InAlPSb (Cm) by GGA-PBEsol (remark: doubtful) => mean high-frequency relative permittivity 12.25, directionally averaged long-wavelength refractive index 3.500
hexagonal iron carbodiimide (P-6m2) by LDA => magnetic moment 0.00 Bohr magnetons per atom
rhombohedral boron monoselenide (R-3m), +1.6% biaxial strain in the (0001) plane, other dimensions held by DD-r2SCANH (remark: doubtful: a control may not isolate what it is meant to, or may not be quite as described) => calculated E_g^dir 3.841 eV
tetragonal In5GaS8 (I-4), +1% uniaxial strain along [110] by r²SCAN => cell length c 7.862 angstrom, crystallographic density D_x 4.542 g/cm3, average nearest-neighbor distance 2.466 angstrom, shortest bond length from Ga to its first coordination sphere 2.323 angstrom, maximum first-shell Ga–neighbour separation r_max 2.323 angstrom, mean strain normal to the load axis -0.240 %
Fe2Ni2Tl (R-3m) by HSE => calculated band-gap energy 0.00 eV
monoclinic tungsten diphosphide, -1.5% biaxial strain in the (100) plane by r²SCAN => volume 14.4 Å^3/atom [experiment: unstrained WP2 (C2/m): volume = 14.60 Å³/atom (diffraction)]
orthorhombic CdGeAsP (I2_12_12_1) by r²SCAN => calculated band-gap energy 0.67 eV
hexagonal zinc telluride (P6_3mc), -1.5% uniaxial strain along [11-20] by LDA => total energy per atom referenced to zero strain 1.466 meV per atom, longitudinal stress in uniaxial tension (+) or compression (−) -1.131 GPa
trigonal Zr3Ge2Sn (P3m1) by GGA-PBEsol => enthalpy of formation 0.02 eV per atom
orthorhombic manganese telluride (Cmc2_1) by AM05+U => magnetic moment 0.00 Bohr magnetons per atom
trigonal ScGaWO6 (P-31c) by GGA-PBEsol => static ε_r 35.5
triclinic Sr4Br3ClI4 (P1) by r2SCAN+rVV10 => volume 40.8 Å^3/atom
LaPtGa3 (I4mm) by GGA-PBEsol (remark: without LO-TO splitting) => highest phonon wavenumber at q = 0 (without LO–TO splitting) 224 cm^-1
tetragonal YLuCuO2 (I4mm) by HSE => calculated band-gap energy 0.00 eV
MnAlSi (P4/nmm) by SevenNet-l3i5 (machine-learned potential) (remark: doubtful: it relaxed to a cell whose proportions differ from the given one's by over 8%) => highest Γ-point phonon frequency of the simulation cell 377.2 cm^-1
cubic Rh2CuGa (Fm-3m) by GGA-PBEsol => softest optical mode frequency at q = 0 (negative if unstable) 173.8 cm^-1
BaSr2CaTe4 (P2/m), +1% biaxial strain in the (100) plane by r²SCAN => calculated band-gap energy 2.02 eV
orthorhombic ZrHf2CN2 (Imm2) by SOGGA => near-Fermi-level density of states (DOS, window half-width ≈ 0.2 eV) 0.260 states/eV per atom
tetragonal barium aluminum niobate (P4/mmm) by OFR2 (remark: doubtful: it includes the strain energy of another functional's geometry) => enthalpy of formation -3.04 eV per atom
Rb3NaLiI5 (Imm2) by HSE => Na–neighbour distance averaged over the 5 closest atoms 3.097 angstrom
monoclinic Bi2InSbSe6 (Pm) by GGA-PBEsol (remark: doubtful) => mean high-frequency relative permittivity 16.14, directionally averaged long-wavelength refractive index 4.018
Mg4ZnCd3In4 (P-43m) by r²SCAN => length of lattice vector a 6.614 angstrom, crystallographic density D_x 5.506 g/cm3, average nearest-neighbor distance 2.796 angstrom
NiAl2 (Immm) by GGA-PBEsol => near-Fermi-level density of states (DOS, window half-width ≈ 0.2 eV) 0.273 states/eV per atom, average Fermi velocity 7.536 10⁵ m/s
L12 zirconium trialuminide (Pm-3m) by HISS => softest optical mode frequency at q = 0 (negative if unstable) 227.6 cm^-1
orthorhombic cobalt monoboride (Pnma) by GGA-PBEsol (remark: without LO-TO splitting) => highest phonon wavenumber at q = 0 (without LO–TO splitting) 721 cm^-1
rhombohedral Lu2OSeF2 (R-3m) by HSE => softest optical mode frequency at q = 0 (negative if unstable) 52.77 cm^-1
monoclinic Al2P2Se5S (Cm) by r2SCAN+D3(BJ) => highest Γ-point phonon frequency of the simulation cell 484.2 cm^-1, energy relative to the composition-weighted average of AlPSe3 and AlPS3 in their C2/m forms 34.06 meV per atom
NiAs-type vanadium phosphide (P6_3/mmc), started as NiAs type by GGA-PBEsol => bulk resistivity at room temperature 30.6 μΩ cm
cubic In3AlSb4 (P-43m) by r²SCAN => softest optical mode frequency at q = 0 (negative if unstable) 41.41 cm^-1, average κ_L at 300 K 13.55 W m⁻¹ K⁻¹, mean phonon thermal conductivity κ_ph at 300 K, excluding phonon-isotope scattering 13.63 W m⁻¹ K⁻¹
rhombohedral InAl3N3As (R3m) by HSE => calculated band-gap energy 0.00 eV
monoclinic CsKRb3F5 (Cm) by r²SCAN => m_e* 0.47 mₑ
orthorhombic TaMnIrNi (Pmmm) by PBEsol+DMFT => maximum long-time d-shell magnetic moment in the paramagnetic phase 2.292 μB, max. d-shell μ_inst 2.841 μB